Calculated properties

crystal	space group	case	functional	average volume per atom [Å^3/atom]	expt.
Ru3Pt	Immm	-	PET-OMat-S (machine-learned potential)	14.8	-
Nb₂MoSi₆	C222	-	PBEsol	14.0	-
CoPd₃Cu₂Sn₆	P3̄m1	-3% uniaxial deformation along [0001]	CHGNet 0.3.0 (machine-learned potential)	19.5	-
fcc Ag	-	-	LDA	16.1	volume = 16.87 Å³/atom (diffraction)
Mg₂CdCaO₄	Cm	-	SevenNet-0 (machine-learned potential)	14.9	-
α-Ti	P6₃/mmc	+4.5% uniaxial deformation along [112̄0]	PBEsol	16.8	unstrained Ti (P63/mmc): volume = 17.64 Å³/atom (diffraction)
CoNi3Si8	I4/mmm	-	LDA	12.5	-
Na₂PbO₂	P2₁2₁2₁	-	MACE-MPA-0 (machine-learned potential)	17.9	-
MgGeO₃	C2/m	(001) in-plane biaxial strain of +1%	PBEsol	11.1	unstrained MgGeO3 (C2/c): volume = 10.88 Å³/atom (293 K, diffraction)
CsRbSnI₆	F4̄3m	+0.75% uniaxial deformation along [111]	PBE	48.7	-
CdMgSSe	P3m1	-	PBE	26.4	-
ordered Hf₀.₇₅Zr₀.₂₅O₂	Amm2	-	PBEsol	10.9	-
zinc blende GaAs	-	-	PBEsol	22.7	volume = 22.59 Å³/atom (diffraction)
InGaO₃	C2/m	-	MACE-MPA-0 (machine-learned potential)	12.0	InGaO3 (P63/mmc): volume = 11.42 Å³/atom (diffraction)
vacancy-ordered double perovskite Cs₂GeCl₆	Fm3̄m	-	TPSS	33.2	volume = 29.56 Å³/atom (diffraction)
TmSc	P6̄m2	-	PBE	28.1	-
ScNbH2	Pmmm	+0.8% uniaxial strain along [100]	PBEsol	11.3	-
K5Co2FeO6	I-42d	-	PBE+U	18.4	-
In₃GaSe₃S	P3m1	(0001) in-plane biaxial strain of +2.4%	vdW-DF-cx	28.2	-
rock-salt HfC	Fm-3m	-	PBE	12.6	-
Sc₅SbSe₂Te₇	P3m1	-	LDA	27.0	-
CaMnO3	Pm-3m	at 2.5 GPa	PET-OMat-S (machine-learned potential)	10.8	-
Ti₄VCN₄	R3m	(0001) in-plane biaxial strain of +1.5%	PBE	9.7	-
AgCuAl	P3m1	at 6 GPa	PET-OMat-S (machine-learned potential)	14.4	-